First-principles data

crystal & space group & case & theory & V/N [Å3/atom] & experimental value \\
\hline
Hf1 S12 Se4 Ta1 W6 & #44 & external pressure of 2 GPa & rVV10 & 19 & - \\
wurtzite indium antimonide & - & ε_[0001] = +1.2%, uniaxial & HSE12s & 35 & unstrained InSb (F-43m): volume = 34.12 Å³/atom (diffraction) \\
CrMoB2 & Amm2 & - & GGA-PBEsol & 9 & - \\
MnFe8Ni3 & Pmmm & - & r²SCAN & 12 & - \\